Compound & Space group & System & Functional & Remark & Result & experimental value \\
\hline
Al4 Ru5 Ta1 & P4/mmm & - & PET-OMat-S (machine-learned potential) & - & Hill shear modulus 104.9 GPa; Young's modulus (Voigt–Reuss–Hill average) 268.5 GPa; elastic stiffness coefficient c11 332.8 GPa; elastic stiffness coefficient c12 145.4 GPa; elastic stiffness coefficient c13 133.5 GPa; elastic stiffness coefficient c33 336.5 GPa & - \\
Br1 I4 Rb5 & I4/mmm & - & DFT-LDA & doubtful: it includes the strain energy of another functional's geometry & heat of formation -1.8 eV per atom & - \\
Cu1 In1 Nb4 & I422 & - & SevenNet-0 (machine-learned potential) & - & atomic volume 18 Å3/atom & - \\
La1 Si1 Zn3 & P4mm & - & revTPSS & doubtful: it includes the strain energy of another functional's geometry & heat of formation -0.4 eV per atom & - \\
RbC2N2I3 & Pmmn & - & DFT (PBEsol) & - & atomic volume 30 Å3/atom & - \\
Ca2 Zn3 & Immm & - & BLYP & doubtful: it includes the strain energy of another functional's geometry & heat of formation -0.3 eV per atom & - \\
stannite Cu2HgSnSe4 & - & uniaxial strain ∥ [110]: +0.5% & DFT (PBEsol) & - & atomic volume 24 Å3/atom & unstrained Cu2HgSnSe4 (I-42m): volume = 24.25 Å³/atom (diffraction) \\
Au1 Cu1 In1 Zr1 & F-43m & - & rSCAN & - & heat of formation -0.4 eV per atom & - \\
stannite-type Cu2HgGeS4 & - & - & DFT (PBEsol) & - & softest optical mode frequency at q = 0 (negative if unstable) 44.63 cm⁻¹; κl,avg (300 K) 2.402 W m-1 K-1; basal-plane (⊥ c) lattice thermal conductivity at T = 300 K 2.705 W m-1 K-1; average lattice thermal conductivity of the isotopically pure crystal at 300 K 2.422 W m-1 K-1 & - \\
Ag1 Cd2 Fe1 & P4/mmm & (001)-plane biaxial strain: +1% & MACE-MPA-0 (machine-learned potential) & - & softest optical mode frequency at q = 0 (negative if unstable) 67.63 cm⁻¹ & - \\
Zr4PtCu & I422 & - & r²SCAN-L & - & atomic volume 20 Å3/atom & - \\
HfRu2B2 & I4/mmm & - & optB88-vdW & - & softest optical mode frequency at q = 0 (negative if unstable) 117.1 cm⁻¹ & - \\
Cl2 F2 In1 K1 & P4/mmm & - & TM & - & electron effective mass m* 0.39 m₀ & - \\
Br2 Cl4 Rb2 Se1 & I4/mmm & - & r2SCAN meta-GGA & - & atomic volume 30 Å3/atom & - \\
PdSb2 (palladium diantimonide) & Pnnm & uniaxial [010] strain of +2.4%, laterally clamped & r2SCAN meta-GGA & - & calculated Eg 0.0 eV & unstrained PdSb2 (Pa-3): band gap = 0 eV (a metal, no gap) \\
SiO2 & C2221 & +4.5% uniaxial strain along [001] & non-SCC DFTB (tight binding) & doubtful: the cell's symmetry or starting geometry may have kept it from a lower structure & atomic volume 15 Å3/atom & unstrained SiO2 (C2221): volume = 15.08 Å³/atom (diffraction) \\
Au1 Pd1 Sn1 Zr1 & F-43m & constrained to the ZrPdCuSn lattice & r2SCAN meta-GGA & - & softest optical mode frequency at q = 0 (negative if unstable) 106.0 cm⁻¹ & - \\
Pt2 S2 Se1 Te1 & Pm & - & optB88-vdW & - & DOS within ~0.4 eV of EF 0.265 states/eV per atom & - \\
TlInBi2S4 & R-3m & 2 + 2 superlattice & DFT (PBEsol) & - & heat of formation -0.4 eV per atom & - \\
B2 ruthenium aluminide & - & uniaxial strain ∥ [001]: -1.2% & rev-vdW-DF2 & - & (ρλ)_ab 5.601 10⁻¹⁶ Ω m²; ρλ figure of merit for c-axis transport 5.362 10⁻¹⁶ Ω m²; elastic strain energy 1.465 meV atom⁻¹; uniaxial tensile stress (negative in compression) -2.930 GPa & - \\
MgCdO2 & R3m & - & r²SCAN+D3(BJ) & doubtful & hole effective mass (harmonic mean over directions) 0.821 m₀ & - \\
Al1 Cu1 & Pm-3m & (001)-plane biaxial strain: +2.4% & DFT-LDA & without LO-TO splitting & highest phonon wavenumber at q = 0 (without LO–TO splitting) 261 cm⁻¹ & - \\
C1 Si1 Ti2 & P4/mmm & uniaxial strain ∥ [100]: -1% & r2SCAN meta-GGA & - & DOS within ~0.2 eV of EF 0.161 states/eV per atom; ⟨vF⟩ 4.011 10⁵ m/s; elastic strain energy 1.036 meV atom⁻¹; uniaxial tensile stress (negative in compression) -2.436 GPa & - \\
Co1 Fe3 S4 & I-42m & - & r²SCAN+D3(BJ) & - & DOS within ~0.4 eV of EF 0.398 states/eV per atom; largest normal-mode wavenumber at the simulation cell's Brillouin-zone center 443.6 cm⁻¹; mixing energy relative to FeS and CoS in the P4/nmm structure -31.07 meV atom⁻¹ & - \\